Simulation summary

## calcium digermanide in I4/mmm
MACE-MPA-0 (machine-learned potential) results
bulk modulus: 53 GPa

## AlTiCe₂O₆ in P4/mmm
DFT-PBEsol results
lattice constant a: 5.402 Å
lattice constant c: 3.840 Å
density: 6.685 g/cm³
mean distance to the nearest neighbour: 2.048 Å

## α-tantalum hemicarbide, +2.4% (0001) biaxial strain, out-of-plane dimension fixed
DFT (LDA) results
remark: without LO-TO splitting
top optical phonon: 641 cm-1

## MnFe2Al in R-3m, +2% biaxial strain in the (11-20) plane
WC results
net moment: 0.00 μB/atom
experiment: unstrained MnFe2Al (L2_1, Fm-3m): saturation moment per atom 0.395 μB

## Si₆CGe₅ in P3m1, (0001) biaxial strain, ε = -1.5%
DFT-PBEsol results
volume: 19.1 Å³/atom

## Hf₂N₂O in C2/c, -3% (001) biaxial strain, out-of-plane dimension fixed
DFT-r2SCAN results
energy relative to the unstrained cell: 48.09 meV/atom
mean in-plane stress, positive in tension: -21.69 GPa

## HfZr3Se8 in Pm
MACE-MPA-0 (machine-learned potential) results
volume: 24.0 Å³/atom

## Pt₅SSe₆Te₃ in P3m1, (0001) biaxial strain, ε = +0.5%
r2SCAN+D3(BJ) results
volume: 21.7 Å³/atom

## Cd2Al3InSe8 in C2
DFT-PBE results
calculated smallest direct gap: 1.754 eV

## In₄SbAs₃ in P3m1, (0001) biaxial strain, ε = +1.6%
PBEsol0 results
remark: doubtful: the step to a band edge, which was taken from another method's bands, may not hold here
calculated smallest direct gap: 0.630 eV

## KLi6BiO6 in R-3m
revPBE+D3(BJ) results
hole mass (harmonic mean over directions): 1.747 m_e

## cubic germanium monotelluride in Fm3̄m
MACE-MPA-0 (machine-learned potential) results
bulk modulus: 49 GPa
experiment: GeTe (R3m): bulk modulus 49.9 GPa

## hexagonal gallium(II) sulfide, initially P63/mmc
PBE+D3(BJ) results
volume: 21.6 Å³/atom
experiment: volume 21.57 Å³/atom (diffraction)

## ZnMg in Pm3̄m, external pressure of 2.5 GPa
DFT (LDA) results
remark: without LO-TO splitting
top optical phonon: 254 cm-1

## B₄NP₃ in R3m
DFT-PBE results
hole mass (harmonic mean over directions): 0.325 m_e
shear modulus (Hill average): 132.2 GPa
Young's modulus (Hill average): 318.7 GPa
elastic constant C11: 331.6 GPa
elastic constant C12: 135.3 GPa

## Pb₂Cs₂Cl₃Br₃ in P4̄m2
optB88-vdW results
remark: doubtful: it includes the strain energy of another functional's geometry
energy of formation: -1.68 eV/atom

## HgCdSe₂ in P4̄m2
PBEsol0 results
calculated smallest direct gap: 1.215 eV

## Zr₂SiN₄ in I4̄2d
DFT-PBE results
mean electron mass: 0.66 m_e

## ZrCl4 in P2/c
PET-OMat-S+D3(BJ) (machine-learned potential) results
volume: 27.6 Å³/atom
experiment: volume 27.82 Å³/atom (diffraction)

## Ta₃CN₂ in Amm2
DFT-PBEsol results
density of states within about 0.4 eV of the Fermi level: 0.229 states/eV per atom

## W3MoO12 in I4mm, +0.8% uniaxial strain along [001]
DFT-PBEsol results
energy relative to the unstrained cell: 0.351 meV/atom
uniaxial stress, positive in tension: 1.209 GPa

## MgCr2O4 in I41/amd, +3% biaxial strain in the (001) plane
mBJ results
hole mass (harmonic mean over directions): 2.485 m_e
largest spin moment on one atom: 2.740 μB
experiment: unstrained MgCr2O4 (I41/amd): ordered moment 1.94 μB (for Cr, neutron diffraction)

## TiTaN₂ in P6̄m2
PET-OMAD-S (machine-learned potential) results
lowest optical phonon at the zone centre (negative if imaginary): 188.8 cm⁻¹

## LiMg7 in P-6m2, -0.5% biaxial strain in the (0001) plane
DFT-PBEsol results
lowest optical phonon at the zone centre (negative if imaginary): 103.9 cm⁻¹